Simulation summary

Ge2N2O (Cmc21, orthorhombic) by PBEsol → unit cell dimension a 9.375 Å, unit cell dimension b 5.795 Å, unit cell dimension c 5.143 Å, calculated density 4.500 g/cm^3, mean NN distance 1.804 Å, smallest first-neighbour distance of oxygen 1.782 Å [experiment: a = 9.312, b = 5.755, c = 5.105 Å (diffraction, on the paper's own axes)]
monoclinic sodium hydroxide, +1.5% strain applied along the [010] axis by PET-OMAD-S (machine-learned potential) → mean atomic volume 10 Å³ per atom [experiment: unstrained NaOH (P21/m): volume 10.98 Å³/atom (diffraction)]
Ag3Cu3Sn2 (Pm, monoclinic) by PBEsol → unit cell dimension a 4.840 Å, unit cell dimension b 4.439 Å, unit cell dimension c 6.000 Å, calculated density 9.685 g/cm^3, mean NN distance 2.683 Å, conventional unit cell angle β 91.23 °
TiSiO4 (P-421m) by r²SCAN (remark: doubtful: it includes the strain energy of another functional's geometry) → E_form -3.0 eV atom⁻¹
Mo2F5 (C2/c, monoclinic) by HSE06 (remark: not the ground state) → max. atomic spin moment m_s 2.146 Bohr magnetons
SnZnSe2 (R3m, rhombohedral) by optB86b-vdW → hole conductivity effective mass (directional harmonic mean) 0.380 m_e
GaAsP2Te6 (P21) by rev-vdW-DF2 → computed E_g^dir 0.271 eV
Mg3FeTe4 (P-4m2, tetragonal), ε_biax = +1.2% in the (110) plane by LDA → computed bandgap 0.0 eV
Pb3Sn2S4Se (Cm, monoclinic) by r²SCAN → hole conductivity effective mass (directional harmonic mean) 0.105 m_e
HfZrTi2O8 (C222, orthorhombic), +3.6% strain applied along the [001] axis by PBEsol → E(ε) − E(0) 6.992 meV per atom, longitudinal stress in uniaxial tension (+) or compression (−) 5.106 GPa
SnC3 (P-4m2), +1.6% uniaxial strain along [001] by PBE → E(ε) − E(0) 3.343 meV per atom, longitudinal stress in uniaxial tension (+) or compression (−) 6.700 GPa
W2MoO9 (Cmmm) by CHGNet 0.3.0 (machine-learned potential) → mean atomic volume 16 Å³ per atom
ZrSnS3Se (P3m1, trigonal), ε_biax = +1.5% in the (0001) plane by PET-MAD-S 1.6+D3(BJ) (machine-learned potential) → mean atomic volume 24 Å³ per atom
SnSiGe2 (P-4m2, tetragonal) by revPBE → E_form 0.1 eV atom⁻¹
WS3 (P4/ncc) by PBE+D3(BJ) → E_form -0.4 eV atom⁻¹
In4Sb3P (P-43m, cubic) by LDA → compression modulus 51 GPa
Ti4VCN4 (Immm) by r²SCAN → mean atomic volume 9 Å³ per atom
GaCrO3 (R3c, rhombohedral) by PBE+U → mean atomic volume 10 Å³ per atom
CdPTe3 (C2/m, monoclinic) by PBE+D3(BJ) → electron band mass 0.33 m_e
In5AlP6 (P-4m2, tetragonal), +2.4% strain applied along the [001] axis by PBE → hole conductivity effective mass (directional harmonic mean) 0.139 m_e, E(ε) − E(0) 2.775 meV per atom, longitudinal stress in uniaxial tension (+) or compression (−) 1.495 GPa
PtPdTe4 (C2/m, monoclinic), ε_biax = +1.6% in the (001) plane by PET-MAD-S 1.6 (machine-learned potential) → mean atomic volume 26 Å³ per atom
Na2AgI3 (P-3m1) by r²SCAN → lowest optical-branch frequency at the BZ center (negative for an imaginary mode) 38.11 cm-1
ZnSe (zinc(II) selenide) by PET-OMAD-S+D3(BJ) (machine-learned potential) → mean atomic volume 22 Å³ per atom [experiment: volume 22.55 Å³/atom (diffraction)]
Fe2PtNi (Cmmm, orthorhombic), -1% strain applied along the [001] axis by PET-OMat-S (machine-learned potential) → mean atomic volume 13 Å³ per atom